C6H4BrNO3 (P21/c): theory against experiment

Volume
- calculated, r2SCAN+D3(BJ): 11.79 Å³/atom
- calculated, rVV10: 11.7 Å³/atom
- calculated, r2SCAN+rVV10: 11.55 Å³/atom
- calculated, HSE06+D3: 12.31 Å³/atom
- lab: 12.58 Å³/atom (293 K, diffraction)